Calculated properties

Formula  Space group  System  Functional  Remark  Result  experimental value
NaCl-type cesium fluoride  -  -  LAK  -  orientationally averaged effective hole mass (harmonic average) 1.933 m_e  -
α-pentatantalum trisilicide  I4/mcm  +1.6% biaxial strain parallel to (001)  DFT (r2SCAN)  -  a 6.634 Å; c-axis length 11.74 Å; D$_{calc}$ 12.71 g/cm^3; ⟨d$_{NN}$⟩ 2.580 Å; d$_{min}$(Si–first shell) 2.432 Å; d$_{max}$ from Si to its first coordination shell 2.935 Å  unstrained Ta5Si3 (T2, tetragonal, I4/mcm): a = 6.516 Å; unstrained Ta5Si3 (α, I4/mcm): density 13.1 g/cm³
Ba$_{2}$TiNbO$_{6}$  P4/mmm  -  DFT (r2SCAN)  -  density of states N(E) averaged over approximately E$_{F}$ ± 0.2 eV 0.201 states/eV per atom  -
VHfSi$_{2}$  P2$_{1}$/m  -  DFT-PBEsol  -  average V-site bond length (7 nearest neighbors) 2.584 Å  -
HfZrCN  R3m  (0001) plane strained biaxially by -2.25%, remaining dimensions unchanged  PET-OMAD-S (machine-learned potential)  -  strain-induced change in total energy 22.21 meV per atom; average in-plane stress (σ$_{xx}$ + σ$_{yy}$)/2 (tensile > 0) -13.88 GPa  -
MnFe$_{4}$Pt$_{5}$  P2/m  -  MACE-MPA-0 (machine-learned potential)  not the ground state  heat of formation -0.3 eV per atom  -
ScCu$_{2}$InO$_{4}$  P-3m1  -  hybrid DFT (HSE06)  -  calculated E$_{g}$ 2.1 eV  -
HfWO$_{4}$  Pc  -  DFT-PBEsol  -  a 5.013 Å; b-axis length 5.014 Å; c-axis length 5.298 Å; D$_{calc}$ 10.89 g/cm^3; ⟨d$_{NN}$⟩ 2.038 Å; lattice angle β of the conventional cell 102.5 degrees  -
Ti3C2Si  P63/mmc  -  DFT-PBE  -  a 3.072 Å; c-axis length 17.73 Å; D$_{calc}$ 4.485 g/cm^3; ⟨d$_{NN}$⟩ 2.210 Å  a = 3.065, c = 17.67 Å (powder, XRD), density 4.5 g/cm³ (polycrystal, 298 K)
FeCoB  Ima2  +1.5% biaxial strain parallel to (001)  DFT-PBEsol  -  d$_{max}$ from Fe to its first coordination shell 2.679 Å; strain along the (001) plane normal -1.194 %  -
NbNi3  Pmmn  -  DFT-PBEsol  -  density of states N(E) averaged over approximately E$_{F}$ ± 0.2 eV 0.677 states/eV per atom  -
monoclinic InGaO$_{3}$  C2/m  -  HSE06@PBE  -  calculated E$_{g}$ 3.4 eV  band gap 3.3 eV (β-Ga2O3 type, approximate)
Ca$_{2}$CoSi$_{3}$  Pnnm  -  DFT-PBE  -  maximum site-projected spin moment 0.000 Bohr magnetons  -
Eu$_{3}$Pd$_{4}$Cd$_{8}$  Fm-3m  -  PBE+U  -  volume 23 A^3/atom  -
TiSn$_{4}$S$_{9}$Se  P3m1  -  PBE+D3(BJ)  doubtful: the gap is so narrow that the bands may be crossed or inverted  calculated lowest direct bandgap 0.310 eV  -
ilmenite-type SnMnO$_{3}$  R-3  at 7.5 GPa  r²SCAN+rVV10  -  total magnetic moment per atom 0.0 Bohr magnetons per atom  -